Relaxed structures from a DFT study of C on W's site in WS2 (P63/mmc)

They can include metastable forms and reference structures, such as a clean host or a free molecule. Learned potentials proposed many of the starting structures, and made any amorphous part.

A periodic cell (CS36W17, charge -3, net moment 1 μB), relaxed in HSE06:
54
Lattice="9.5115 0 0 4.7557 8.2372 0 0 0 12.4942" pbc="T T T"
S 4.76 0.916 1.597
S 1.49 0.963 1.633
S 8.019 0.969 1.628
S 9.505 3.555 1.63
S 3.175 3.664 1.626
S 6.333 3.671 1.626
S 4.76 6.399 1.631
S 7.926 6.405 1.617
S 11.097 6.408 1.6
C 9.509 1.833 1.918
W 3.182 1.825 3.183
W 6.316 1.833 3.178
W 4.751 4.573 3.171
W 7.916 4.581 3.182
W 11.096 4.584 3.183
W 6.348 7.308 3.184
W 9.511 7.32 3.162
W 12.667 7.298 3.179
S 1.582 0.91 4.67
S 4.76 0.909 4.728
S 7.937 0.918 4.662
S 9.507 3.648 4.664
S 3.157 3.655 4.712
S 6.351 3.661 4.709
S 4.759 6.418 4.708
S 7.941 6.412 4.716
S 11.091 6.41 4.727
S 3.17 1.829 7.791
S 6.343 1.829 7.79
S 9.511 1.831 7.79
S 4.756 4.577 7.796
S 7.928 4.574 7.791
S 11.095 4.576 7.791
S 6.342 7.322 7.793
S 9.513 7.322 7.796
S 12.681 7.325 7.792
W 1.592 0.918 9.343
W 4.76 0.921 9.347
W 7.929 0.92 9.344
W 3.173 3.663 9.348
W 6.346 3.662 9.348
W 9.515 3.665 9.345
W 4.76 6.412 9.348
W 7.93 6.407 9.347
W 11.103 6.409 9.348
S 3.17 1.829 10.899
S 6.342 1.828 10.9
S 9.513 1.829 10.894
S 4.756 4.576 10.899
S 7.928 4.574 10.899
S 11.096 4.574 10.899
S 6.342 7.323 10.897
S 9.513 7.32 10.898
S 12.683 7.325 10.899

A periodic cell (CS36W17, charge +2), relaxed in HSE06 with forces of up to 0.12 eV/Å left:
54
Lattice="9.5115 0 0 4.7557 8.2372 0 0 0 12.4942" pbc="T T T"
S 1.633 0.833 1.499
S 4.858 0.922 1.534
S 3.134 3.64 1.46
S 6.338 3.619 1.511
S 9.474 3.763 1.494
S 4.718 6.421 1.505
S 7.939 6.414 1.478
S 11.151 6.499 1.522
S 8.596 1.297 2.307
W 3.16 1.78 2.979
W 4.712 4.547 3.037
W 7.864 4.589 3.03
W 11.049 4.593 2.975
W 6.319 7.25 3.025
W 9.527 7.329 3.061
W 12.708 7.308 3.139
W 6.345 1.861 3.159
C 9.321 1.71 3.972
S 1.391 0.916 4.496
S 9.423 3.488 4.494
S 3.082 3.616 4.519
S 4.694 0.913 4.628
S 6.283 3.693 4.625
S 4.747 6.339 4.62
S 7.922 6.403 4.595
S 11.067 6.356 4.628
S 7.925 0.908 4.844
S 3.175 1.832 7.835
S 6.34 1.835 7.837
S 9.516 1.835 7.836
S 4.759 4.576 7.835
S 7.93 4.579 7.833
S 11.098 4.574 7.832
S 6.345 7.321 7.833
S 9.512 7.323 7.834
S 12.688 7.321 7.835
W 1.594 0.921 9.38
W 4.764 0.923 9.381
W 7.936 0.924 9.375
W 3.179 3.668 9.38
W 6.351 3.67 9.38
W 9.518 3.671 9.381
W 4.766 6.415 9.382
W 7.934 6.414 9.381
W 11.104 6.413 9.377
S 3.171 1.831 10.922
S 6.347 1.833 10.921
S 9.512 1.833 10.921
S 4.757 4.58 10.922
S 7.928 4.58 10.924
S 11.099 4.582 10.921
S 6.344 7.328 10.924
S 9.515 7.323 10.92
S 12.682 7.326 10.918

A periodic cell (CS36W17, charge -4), relaxed in HSE06 with forces of up to 0.16 eV/Å left:
54
Lattice="9.5115 0 0 4.7557 8.2372 0 0 0 12.4942" pbc="T T T"
S 4.761 0.91 1.594
S 1.486 0.968 1.62
S 8.029 0.98 1.618
S 9.501 3.548 1.611
S 3.171 3.658 1.623
S 6.337 3.667 1.621
S 4.76 6.406 1.632
S 7.926 6.407 1.614
S 11.094 6.411 1.593
C 9.514 1.837 1.922
W 3.183 1.82 3.177
W 6.313 1.832 3.173
W 4.754 4.572 3.165
W 7.918 4.581 3.176
W 11.093 4.587 3.172
W 6.354 7.314 3.178
W 9.511 7.317 3.159
W 12.662 7.303 3.172
S 9.507 3.642 4.646
S 1.586 0.909 4.66
S 4.761 0.905 4.727
S 7.934 0.918 4.653
S 3.155 3.654 4.7
S 6.352 3.661 4.701
S 4.758 6.422 4.698
S 7.939 6.41 4.71
S 11.091 6.41 4.722
S 3.168 1.839 7.793
S 6.339 1.824 7.802
S 9.508 1.837 7.798
S 4.76 4.587 7.802
S 7.925 4.553 7.771
S 11.099 4.578 7.796
S 6.356 7.327 7.812
S 9.504 7.32 7.807
S 12.684 7.321 7.798
W 4.741 0.934 9.349
W 1.595 0.945 9.352
W 7.934 0.914 9.35
W 3.184 3.666 9.354
W 6.355 3.666 9.357
W 9.498 3.67 9.353
W 7.929 6.348 9.354
W 4.762 6.421 9.357
W 11.104 6.409 9.351
S 3.171 1.84 10.909
S 6.339 1.822 10.899
S 9.504 1.836 10.903
S 7.927 4.55 10.935
S 4.759 4.584 10.905
S 11.1 4.576 10.903
S 6.354 7.328 10.903
S 9.508 7.317 10.899
S 12.682 7.324 10.905

A periodic cell (CS36W17, charge -4), relaxed in HSE06 with forces of up to 0.11 eV/Å left:
54
Lattice="9.5115 0 0 4.7557 8.2372 0 0 0 12.4942" pbc="T T T"
S 4.758 0.915 1.585
S 1.486 0.966 1.626
S 8.024 0.97 1.621
S 9.507 3.549 1.626
S 3.177 3.666 1.614
S 6.332 3.67 1.615
S 4.76 6.396 1.614
S 7.923 6.404 1.605
S 11.097 6.409 1.588
C 9.509 1.831 1.922
W 9.51 7.32 3.148
W 3.181 1.827 3.17
W 6.317 1.831 3.165
W 4.752 4.575 3.157
W 7.917 4.58 3.17
W 11.098 4.584 3.171
W 6.344 7.307 3.17
W 12.672 7.297 3.165
S 1.587 0.908 4.661
S 4.759 0.91 4.714
S 7.932 0.914 4.653
S 3.157 3.656 4.698
S 6.351 3.659 4.695
S 9.509 3.661 4.659
S 4.76 6.417 4.696
S 7.938 6.412 4.702
S 11.092 6.413 4.712
S 6.354 1.824 7.795
S 9.51 1.83 7.801
S 3.172 1.861 7.803
S 7.92 4.523 7.768
S 4.768 4.581 7.816
S 11.087 4.583 7.81
S 6.362 7.333 7.825
S 9.484 7.338 7.838
S 12.681 7.317 7.808
W 7.932 0.919 9.354
W 1.603 0.971 9.352
W 4.765 0.99 9.36
W 6.361 3.64 9.36
W 3.175 3.68 9.359
W 9.494 3.653 9.355
W 7.928 6.288 9.357
W 4.766 6.413 9.359
W 11.092 6.411 9.359
S 6.355 1.822 10.919
S 9.511 1.828 10.902
S 3.169 1.861 10.909
S 7.922 4.523 10.946
S 4.767 4.581 10.903
S 11.086 4.582 10.903
S 6.363 7.335 10.886
S 9.484 7.337 10.879
S 12.681 7.318 10.905

A periodic cell (CS36W17, net moment 2 μB), relaxed in HSE06 with forces of up to 0.20 eV/Å left:
54
Lattice="9.5115 0 0 4.7557 8.2372 0 0 0 12.4942" pbc="T T T"
S 7.872 0.808 1.442
S 6.409 3.649 1.548
S 4.714 0.894 1.559
S 3.156 3.615 1.626
S 9.537 3.773 1.555
S 4.825 6.356 1.575
S 11.108 6.391 1.566
S 7.913 6.476 1.582
S 1.199 1.161 2.037
W 6.383 1.766 3.022
W 4.795 4.511 3.123
W 7.989 4.6 3.088
W 9.536 7.321 3.128
W 12.73 7.269 3.053
W 3.232 1.805 3.207
W 11.101 4.617 3.159
W 6.37 7.27 3.216
C 9.851 0.808 3.56
S 8.269 1.027 4.38
S 6.446 3.597 4.607
S 4.881 0.894 4.693
S 3.201 3.657 4.697
S 9.567 3.746 4.682
S 4.758 6.311 4.698
S 7.987 6.372 4.701
S 11.166 6.468 4.673
S 1.632 0.868 4.791
S 3.173 1.84 7.84
S 6.347 1.84 7.843
S 9.508 1.844 7.843
S 4.759 4.585 7.841
S 7.928 4.586 7.842
S 11.096 4.588 7.839
S 6.342 7.329 7.843
S 9.514 7.332 7.842
S 12.685 7.336 7.841
W 1.589 0.931 9.386
W 4.763 0.93 9.39
W 7.934 0.93 9.395
W 3.175 3.676 9.387
W 6.348 3.675 9.391
W 9.518 3.678 9.391
W 4.761 6.42 9.389
W 7.932 6.421 9.39
W 11.104 6.421 9.388
S 3.168 1.84 10.935
S 6.342 1.841 10.94
S 9.516 1.843 10.94
S 4.755 4.585 10.936
S 7.928 4.588 10.939
S 11.1 4.587 10.937
S 6.341 7.336 10.936
S 9.514 7.332 10.936
S 12.685 7.329 10.938

A periodic cell (CS36W17), relaxed in HSE06:
54
Lattice="9.5115 0 0 4.7557 8.2372 0 0 0 12.4942" pbc="T T T"
S 7.862 0.787 1.435
S 6.417 3.655 1.54
S 4.702 0.918 1.602
S 3.173 3.635 1.607
S 9.552 3.743 1.587
S 4.829 6.362 1.58
S 11.099 6.383 1.559
S 7.915 6.479 1.579
S 1.182 1.138 2.053
W 6.415 1.792 3.006
W 12.711 7.261 3.048
W 4.806 4.511 3.122
W 8.017 4.607 3.102
W 11.118 4.597 3.145
W 9.54 7.313 3.125
W 3.185 1.864 3.206
W 6.374 7.269 3.22
C 9.833 0.789 3.574
S 8.256 0.977 4.403
S 4.876 0.919 4.643
S 6.459 3.593 4.608
S 3.219 3.677 4.704
S 9.546 3.725 4.654
S 4.757 6.308 4.694
S 7.996 6.393 4.706
S 11.159 6.457 4.678
S 1.618 0.866 4.794
S 3.173 1.841 7.839
S 6.346 1.84 7.843
S 9.509 1.845 7.844
S 4.76 4.585 7.841
S 7.929 4.587 7.841
S 11.096 4.588 7.838
S 6.342 7.33 7.843
S 9.514 7.333 7.841
S 12.685 7.336 7.841
W 1.589 0.931 9.386
W 4.762 0.93 9.389
W 7.933 0.93 9.395
W 3.175 3.677 9.387
W 6.349 3.676 9.391
W 9.518 3.678 9.39
W 4.762 6.421 9.389
W 7.933 6.421 9.39
W 11.104 6.422 9.388
S 3.169 1.841 10.935
S 6.341 1.841 10.94
S 9.516 1.843 10.94
S 4.756 4.585 10.936
S 7.93 4.589 10.939
S 11.099 4.588 10.937
S 6.341 7.336 10.936
S 9.514 7.333 10.937
S 12.685 7.33 10.938

A periodic cell (CS36W17, charge -2), relaxed in HSE06 with forces of up to 0.14 eV/Å left:
54
Lattice="9.5115 0 0 4.7557 8.2372 0 0 0 12.4942" pbc="T T T"
S 7.807 0.869 1.435
S 1.691 0.876 1.46
S 4.757 0.901 1.507
S 3.138 3.69 1.54
S 6.378 3.708 1.533
S 11.061 6.349 1.538
S 4.767 6.427 1.511
S 7.977 6.343 1.55
S 9.519 3.044 2.203
W 3.21 1.859 3.041
W 6.293 1.872 3.029
W 6.349 7.331 3.022
W 12.672 7.316 3.021
W 4.753 4.601 3.075
W 9.516 7.318 3.088
W 7.909 4.583 3.173
W 11.107 4.583 3.173
C 9.512 2.12 3.853
S 1.42 1.075 4.417
S 8.093 1.081 4.394
S 4.768 0.929 4.622
S 3.211 3.669 4.638
S 6.302 3.672 4.636
S 4.763 6.453 4.591
S 7.899 6.476 4.646
S 11.133 6.472 4.662
S 9.503 3.676 4.805
S 3.169 1.822 7.819
S 6.344 1.822 7.819
S 9.511 1.82 7.825
S 4.756 4.572 7.818
S 7.924 4.573 7.82
S 11.099 4.574 7.82
S 6.34 7.321 7.82
S 9.512 7.319 7.82
S 12.682 7.32 7.82
W 1.59 0.914 9.376
W 4.76 0.915 9.37
W 7.93 0.913 9.377
W 3.175 3.658 9.367
W 6.345 3.658 9.367
W 9.515 3.658 9.365
W 4.76 6.406 9.368
W 7.93 6.407 9.369
W 11.102 6.407 9.37
S 3.172 1.827 10.922
S 6.342 1.826 10.923
S 9.512 1.828 10.926
S 4.756 4.569 10.917
S 7.928 4.569 10.916
S 11.095 4.569 10.917
S 6.342 7.316 10.923
S 9.512 7.317 10.92
S 12.683 7.316 10.925

A periodic cell (CS36W17, charge -1, net moment 3 μB), relaxed in HSE06 with forces of up to 0.19 eV/Å left:
54
Lattice="9.5115 0 0 4.7557 8.2372 0 0 0 12.4942" pbc="T T T"
S 4.774 0.904 1.529
S 3.142 3.648 1.527
S 6.359 3.658 1.534
S 4.757 6.41 1.535
S 7.935 6.432 1.517
S 11.1 6.446 1.526
S 1.586 0.911 1.585
S 8.005 0.96 1.648
S 9.51 3.701 1.576
W 3.177 1.803 3.05
W 6.338 1.829 3.073
W 4.743 4.56 3.073
W 7.91 4.613 3.068
W 11.078 4.611 3.052
W 6.328 7.28 3.08
W 9.508 7.324 3.089
W 12.697 7.3 3.086
C 9.512 1.835 4.289
S 4.76 0.917 4.634
S 1.488 0.951 4.625
S 8.026 0.963 4.646
S 3.147 3.648 4.587
S 9.503 3.569 4.623
S 6.342 3.667 4.607
S 4.759 6.376 4.629
S 11.097 6.416 4.644
S 7.928 6.415 4.653
S 3.168 1.83 7.809
S 6.343 1.83 7.809
S 9.512 1.831 7.815
S 4.755 4.575 7.809
S 7.927 4.575 7.81
S 11.095 4.575 7.809
S 6.34 7.324 7.81
S 9.511 7.323 7.809
S 12.682 7.324 7.809
W 1.59 0.92 9.361
W 4.76 0.921 9.357
W 7.932 0.92 9.36
W 3.174 3.664 9.357
W 6.346 3.665 9.357
W 9.516 3.666 9.361
W 4.76 6.412 9.356
W 7.93 6.411 9.357
W 11.102 6.411 9.356
S 3.17 1.83 10.908
S 6.342 1.829 10.908
S 9.512 1.83 10.91
S 4.755 4.575 10.904
S 7.926 4.576 10.907
S 11.097 4.577 10.908
S 6.34 7.322 10.907
S 9.513 7.322 10.904
S 12.682 7.322 10.907

A periodic cell (CS36W17, charge -1, net moment 1 μB), relaxed in HSE06 with forces of up to 0.27 eV/Å left:
54
Lattice="9.5115 0 0 4.7557 8.2372 0 0 0 12.4942" pbc="T T T"
S 4.765 0.907 1.521
S 3.151 3.65 1.519
S 6.365 3.653 1.524
S 4.758 6.411 1.532
S 7.924 6.439 1.513
S 11.108 6.446 1.519
S 1.561 0.914 1.586
S 7.988 0.945 1.607
S 9.503 3.698 1.578
W 3.164 1.811 3.044
W 11.083 4.606 3.044
W 6.341 1.827 3.055
W 4.757 4.563 3.065
W 7.924 4.621 3.056
W 6.322 7.287 3.082
W 9.511 7.327 3.083
W 12.706 7.293 3.085
C 9.511 1.845 4.36
S 1.482 0.949 4.644
S 4.759 0.92 4.623
S 3.158 3.652 4.583
S 6.346 3.659 4.598
S 4.757 6.363 4.636
S 11.096 6.41 4.643
S 8.029 0.961 4.655
S 9.503 3.58 4.652
S 7.934 6.416 4.651
S 3.168 1.83 7.809
S 6.343 1.83 7.81
S 9.511 1.831 7.818
S 4.756 4.575 7.808
S 7.927 4.575 7.811
S 11.095 4.575 7.81
S 6.34 7.324 7.81
S 9.511 7.323 7.809
S 12.683 7.325 7.809
W 1.59 0.919 9.362
W 4.76 0.921 9.357
W 7.931 0.919 9.362
W 3.174 3.664 9.357
W 6.346 3.664 9.358
W 9.516 3.666 9.363
W 4.76 6.41 9.357
W 7.93 6.411 9.358
W 11.102 6.411 9.356
S 3.171 1.83 10.909
S 6.342 1.829 10.91
S 9.512 1.83 10.913
S 4.756 4.575 10.905
S 7.926 4.577 10.909
S 11.098 4.577 10.909
S 6.34 7.321 10.908
S 9.513 7.322 10.904
S 12.683 7.321 10.909

A periodic cell (CS36W17, charge +1, net moment 1 μB), relaxed in DD-RSH-CAM:
54
Lattice="9.5115 0 0 4.7557 8.2372 0 0 0 12.4942" pbc="T T T"
S 1.669 0.804 1.414
S 4.853 0.924 1.541
S 3.108 3.649 1.49
S 9.474 3.773 1.528
S 4.702 6.372 1.521
S 7.924 6.396 1.508
S 11.131 6.497 1.538
S 6.351 3.643 1.578
S 8.401 1.205 2.03
W 3.131 1.774 2.963
W 11.006 4.622 3.034
W 6.292 7.264 3.016
W 4.692 4.524 3.079
W 7.9 4.632 3.129
W 9.499 7.335 3.076
W 6.337 1.861 3.175
W 12.687 7.289 3.174
C 9.222 0.836 3.565
S 1.293 0.983 4.389
S 4.667 0.918 4.625
S 3.049 3.594 4.552
S 9.446 3.77 4.633
S 7.866 6.49 4.631
S 6.292 3.686 4.674
S 4.759 6.308 4.67
S 11.054 6.396 4.659
S 7.929 0.886 4.776
S 3.171 1.843 7.808
S 6.343 1.844 7.805
S 9.519 1.848 7.809
S 4.756 4.587 7.809
S 7.931 4.592 7.804
S 11.098 4.588 7.805
S 6.343 7.338 7.808
S 9.513 7.337 7.806
S 12.687 7.331 7.807
W 1.593 0.935 9.361
W 4.764 0.934 9.356
W 7.937 0.935 9.351
W 3.176 3.679 9.358
W 6.351 3.68 9.354
W 9.518 3.683 9.357
W 4.765 6.425 9.358
W 7.934 6.426 9.355
W 11.104 6.425 9.354
S 3.174 1.843 10.907
S 6.348 1.844 10.902
S 9.51 1.846 10.906
S 4.758 4.587 10.904
S 7.929 4.591 10.904
S 11.096 4.593 10.906
S 6.343 7.336 10.905
S 9.515 7.336 10.903
S 12.684 7.339 10.902

A periodic cell (CS36W17, charge -1, net moment 1 μB), relaxed in DD-RSH-CAM with forces of up to 0.21 eV/Å left:
54
Lattice="9.5115 0 0 4.7557 8.2372 0 0 0 12.4942" pbc="T T T"
S 1.555 0.927 1.476
S 7.929 6.42 1.548
S 4.807 0.942 1.579
S 6.374 3.634 1.63
S 3.15 3.706 1.551
S 9.481 3.754 1.574
S 4.689 6.357 1.562
S 11.097 6.486 1.579
S 8.188 1.049 1.891
C 9.769 0.846 2.705
W 6.318 7.311 3.035
W 3.144 1.872 3.054
W 4.736 4.551 3.128
W 7.931 4.63 3.143
W 11.064 4.62 3.1
W 9.474 7.348 3.125
W 6.324 1.821 3.233
W 12.643 7.301 3.213
S 1.146 1.178 4.218
S 3.111 3.666 4.648
S 4.651 0.936 4.684
S 6.352 3.695 4.702
S 9.479 3.756 4.662
S 4.77 6.4 4.675
S 11.029 6.403 4.685
S 7.855 6.499 4.667
S 7.799 0.819 4.837
S 3.17 1.841 7.817
S 6.342 1.842 7.81
S 9.517 1.843 7.809
S 4.757 4.586 7.815
S 7.93 4.589 7.81
S 11.099 4.587 7.811
S 6.342 7.335 7.815
S 9.514 7.333 7.814
S 12.686 7.329 7.812
W 1.59 0.931 9.368
W 4.764 0.93 9.365
W 7.934 0.93 9.357
W 3.176 3.677 9.366
W 6.35 3.676 9.364
W 9.518 3.678 9.362
W 4.762 6.421 9.366
W 7.933 6.421 9.365
W 11.105 6.421 9.364
S 3.174 1.841 10.917
S 6.348 1.839 10.915
S 9.508 1.844 10.912
S 4.76 4.585 10.917
S 7.93 4.585 10.916
S 11.096 4.588 10.918
S 6.343 7.33 10.915
S 9.516 7.332 10.915
S 12.684 7.336 10.915

A periodic cell (CS36W17, charge -2), relaxed in DD-RSH-CAM with forces of up to 0.14 eV/Å left:
54
Lattice="9.5115 0 0 4.7557 8.2372 0 0 0 12.4942" pbc="T T T"
S 4.761 0.912 1.589
S 1.494 0.95 1.607
S 8.026 0.97 1.592
S 9.5 3.57 1.611
S 6.328 3.666 1.62
S 4.755 6.368 1.604
S 7.925 6.41 1.599
S 11.097 6.413 1.6
S 3.139 3.639 1.652
C 9.517 1.837 1.881
W 3.183 1.781 3.193
W 6.333 1.828 3.164
W 4.738 4.556 3.165
W 7.903 4.593 3.17
W 11.069 4.605 3.196
W 6.321 7.287 3.157
W 9.513 7.328 3.158
W 12.702 7.305 3.155
S 8.022 0.967 4.611
S 1.568 0.919 4.656
S 4.787 0.901 4.735
S 3.137 3.639 4.713
S 6.352 3.656 4.702
S 9.506 3.69 4.689
S 4.756 6.4 4.702
S 7.924 6.42 4.717
S 11.111 6.444 4.721
S 3.17 1.828 7.8
S 6.342 1.83 7.802
S 9.511 1.83 7.799
S 4.755 4.575 7.805
S 7.926 4.575 7.801
S 11.095 4.576 7.8
S 6.34 7.321 7.803
S 9.512 7.322 7.806
S 12.682 7.324 7.802
W 1.59 0.918 9.352
W 4.76 0.92 9.357
W 7.931 0.919 9.354
W 3.173 3.663 9.357
W 6.345 3.663 9.358
W 9.516 3.665 9.353
W 4.76 6.411 9.358
W 7.93 6.409 9.357
W 11.102 6.409 9.357
S 3.168 1.828 10.909
S 6.343 1.828 10.91
S 9.512 1.829 10.903
S 4.754 4.574 10.91
S 7.928 4.574 10.908
S 11.095 4.574 10.908
S 6.341 7.322 10.908
S 9.512 7.32 10.909
S 12.682 7.323 10.909

A periodic cell (CS36W17, charge -3, net moment 1 μB), relaxed in DD-RSH-CAM:
54
Lattice="9.5115 0 0 4.7557 8.2372 0 0 0 12.4942" pbc="T T T"
S 4.76 0.916 1.594
S 1.49 0.964 1.63
S 8.02 0.97 1.625
S 9.505 3.555 1.627
S 3.174 3.664 1.623
S 6.334 3.671 1.623
S 4.761 6.401 1.629
S 7.926 6.405 1.614
S 11.097 6.408 1.596
C 9.51 1.833 1.917
W 3.181 1.823 3.181
W 6.317 1.832 3.176
W 4.751 4.573 3.168
W 7.918 4.581 3.181
W 11.094 4.584 3.181
W 6.35 7.31 3.183
W 9.511 7.319 3.16
W 12.666 7.3 3.178
S 1.582 0.91 4.672
S 4.761 0.909 4.729
S 7.94 0.919 4.663
S 9.507 3.646 4.665
S 3.157 3.655 4.711
S 6.352 3.661 4.708
S 4.76 6.419 4.707
S 7.942 6.412 4.717
S 11.092 6.411 4.727
S 3.17 1.829 7.789
S 6.342 1.828 7.788
S 9.511 1.831 7.789
S 4.755 4.576 7.795
S 7.928 4.574 7.789
S 11.095 4.575 7.79
S 6.341 7.322 7.792
S 9.513 7.321 7.795
S 12.681 7.326 7.791
W 1.592 0.918 9.344
W 4.76 0.921 9.348
W 7.928 0.92 9.345
W 9.514 3.665 9.346
W 4.759 6.412 9.35
W 7.93 6.406 9.348
W 11.103 6.408 9.349
W 3.173 3.662 9.35
W 6.346 3.662 9.35
S 3.169 1.828 10.903
S 6.342 1.828 10.905
S 9.513 1.829 10.898
S 4.756 4.576 10.903
S 7.927 4.573 10.903
S 11.096 4.573 10.903
S 6.342 7.322 10.901
S 9.512 7.32 10.902
S 12.682 7.325 10.903

A periodic cell (CS36W17, charge +2), relaxed in DD-RSH-CAM with forces of up to 0.11 eV/Å left:
54
Lattice="9.5115 0 0 4.7557 8.2372 0 0 0 12.4942" pbc="T T T"
S 1.631 0.832 1.495
S 4.858 0.924 1.534
S 3.135 3.64 1.458
S 6.338 3.62 1.51
S 9.472 3.762 1.491
S 4.719 6.42 1.503
S 7.939 6.414 1.478
S 11.152 6.498 1.523
S 8.599 1.298 2.309
W 3.157 1.783 2.981
W 4.712 4.547 3.039
W 7.865 4.588 3.031
W 11.05 4.59 2.977
W 6.318 7.251 3.027
W 9.527 7.329 3.062
W 12.711 7.309 3.14
W 6.346 1.863 3.16
C 9.321 1.71 3.974
S 1.391 0.916 4.499
S 9.423 3.488 4.497
S 3.083 3.617 4.526
S 4.694 0.914 4.631
S 6.283 3.694 4.63
S 4.747 6.339 4.625
S 7.922 6.403 4.599
S 11.068 6.356 4.631
S 7.927 0.908 4.846
S 3.175 1.832 7.831
S 6.34 1.834 7.834
S 9.516 1.835 7.833
S 4.759 4.575 7.831
S 7.93 4.579 7.83
S 11.098 4.574 7.828
S 6.344 7.321 7.83
S 9.511 7.322 7.831
S 12.688 7.32 7.832
W 1.594 0.921 9.378
W 4.764 0.923 9.379
W 7.936 0.924 9.374
W 3.179 3.668 9.379
W 6.35 3.67 9.379
W 9.518 3.671 9.38
W 4.766 6.415 9.381
W 7.933 6.413 9.38
W 11.104 6.413 9.376
S 3.17 1.831 10.923
S 6.347 1.833 10.922
S 9.512 1.833 10.922
S 4.757 4.58 10.922
S 7.928 4.58 10.925
S 11.098 4.581 10.921
S 6.344 7.328 10.924
S 9.514 7.323 10.921
S 12.681 7.326 10.919

A periodic cell (CS36W17, charge -4), relaxed in DD-RSH-CAM with forces of up to 0.21 eV/Å left:
54
Lattice="9.5115 0 0 4.7557 8.2372 0 0 0 12.4942" pbc="T T T"
S 4.761 0.91 1.592
S 1.488 0.967 1.617
S 8.027 0.979 1.615
S 9.5 3.55 1.608
S 3.169 3.657 1.622
S 6.338 3.666 1.621
S 4.76 6.409 1.632
S 7.927 6.407 1.609
S 11.093 6.41 1.589
C 9.514 1.837 1.916
W 3.184 1.818 3.179
W 6.315 1.83 3.175
W 4.757 4.574 3.166
W 7.924 4.585 3.177
W 11.09 4.588 3.174
W 6.361 7.318 3.181
W 9.512 7.317 3.16
W 12.659 7.305 3.173
S 9.506 3.636 4.647
S 1.582 0.911 4.662
S 4.76 0.904 4.73
S 7.937 0.92 4.655
S 3.155 3.655 4.703
S 6.353 3.662 4.703
S 4.757 6.423 4.701
S 7.939 6.41 4.715
S 11.09 6.408 4.725
S 3.169 1.839 7.791
S 6.339 1.821 7.799
S 9.508 1.839 7.796
S 4.76 4.587 7.799
S 7.923 4.553 7.77
S 11.1 4.579 7.793
S 6.357 7.327 7.81
S 9.506 7.32 7.804
S 12.684 7.321 7.794
W 4.739 0.932 9.349
W 7.932 0.913 9.35
W 1.593 0.945 9.351
W 3.181 3.665 9.354
W 6.352 3.662 9.357
W 9.495 3.673 9.353
W 7.931 6.348 9.354
W 4.759 6.42 9.357
W 11.102 6.408 9.351
S 3.172 1.84 10.911
S 6.339 1.82 10.902
S 9.504 1.837 10.903
S 4.759 4.585 10.907
S 7.925 4.55 10.937
S 11.101 4.576 10.906
S 6.355 7.328 10.904
S 9.51 7.317 10.903
S 12.682 7.324 10.908

A periodic cell (CS36W17, charge -4), relaxed in DD-RSH-CAM:
54
Lattice="9.5115 0 0 4.7557 8.2372 0 0 0 12.4942" pbc="T T T"
S 4.758 0.914 1.585
S 1.487 0.966 1.624
S 8.024 0.971 1.619
S 9.507 3.55 1.623
S 3.176 3.665 1.615
S 6.334 3.67 1.616
S 4.761 6.398 1.616
S 7.924 6.404 1.606
S 11.096 6.41 1.588
C 9.51 1.832 1.926
W 9.51 7.319 3.15
W 3.181 1.825 3.171
W 6.317 1.829 3.166
W 4.752 4.574 3.158
W 7.919 4.58 3.171
W 11.096 4.585 3.171
W 6.346 7.309 3.171
W 12.67 7.299 3.166
S 1.586 0.909 4.663
S 4.76 0.91 4.717
S 7.935 0.916 4.654
S 3.156 3.656 4.699
S 6.352 3.659 4.696
S 9.509 3.658 4.66
S 4.76 6.418 4.696
S 7.939 6.412 4.704
S 11.093 6.414 4.715
S 6.35 1.823 7.793
S 9.506 1.831 7.797
S 3.172 1.86 7.8
S 7.92 4.521 7.763
S 4.766 4.583 7.812
S 11.086 4.583 7.806
S 6.365 7.333 7.823
S 9.486 7.336 7.832
S 12.682 7.318 7.805
W 7.931 0.918 9.353
W 1.599 0.974 9.352
W 4.762 0.984 9.358
W 6.36 3.641 9.36
W 3.175 3.679 9.358
W 9.492 3.653 9.354
W 7.933 6.286 9.356
W 4.768 6.415 9.358
W 11.094 6.411 9.358
S 6.352 1.82 10.919
S 9.507 1.829 10.906
S 3.169 1.86 10.91
S 7.921 4.521 10.949
S 4.765 4.582 10.905
S 11.086 4.582 10.905
S 6.366 7.335 10.887
S 9.487 7.334 10.883
S 12.682 7.318 10.906

A periodic cell (CS36W17, net moment 2 μB), relaxed in DD-RSH-CAM with forces of up to 0.19 eV/Å left:
54
Lattice="9.5115 0 0 4.7557 8.2372 0 0 0 12.4942" pbc="T T T"
S 7.875 0.808 1.439
S 6.41 3.65 1.545
S 4.715 0.895 1.558
S 3.157 3.616 1.623
S 9.538 3.774 1.551
S 4.827 6.354 1.572
S 11.11 6.391 1.564
S 7.913 6.476 1.581
S 1.196 1.164 2.038
W 6.385 1.767 3.023
W 4.795 4.51 3.124
W 7.989 4.598 3.088
W 9.537 7.321 3.128
W 12.732 7.268 3.053
W 3.228 1.806 3.208
W 11.102 4.615 3.16
W 6.368 7.269 3.217
C 9.851 0.811 3.561
S 8.27 1.029 4.381
S 6.446 3.598 4.611
S 4.882 0.895 4.694
S 3.202 3.657 4.701
S 9.567 3.747 4.688
S 4.758 6.311 4.702
S 7.987 6.372 4.703
S 11.167 6.468 4.675
S 1.631 0.869 4.793
S 3.172 1.84 7.838
S 6.346 1.839 7.84
S 9.508 1.844 7.84
S 4.759 4.585 7.839
S 7.928 4.585 7.838
S 11.096 4.588 7.835
S 6.341 7.329 7.84
S 9.513 7.332 7.839
S 12.684 7.335 7.838
W 1.589 0.931 9.386
W 4.762 0.93 9.389
W 7.933 0.93 9.394
W 3.175 3.676 9.386
W 6.348 3.675 9.39
W 9.518 3.678 9.39
W 4.761 6.42 9.388
W 7.932 6.421 9.389
W 11.104 6.421 9.388
S 3.168 1.84 10.937
S 6.342 1.84 10.942
S 9.515 1.842 10.942
S 4.755 4.584 10.938
S 7.928 4.588 10.941
S 11.099 4.587 10.939
S 6.341 7.335 10.938
S 9.513 7.331 10.938
S 12.685 7.329 10.94
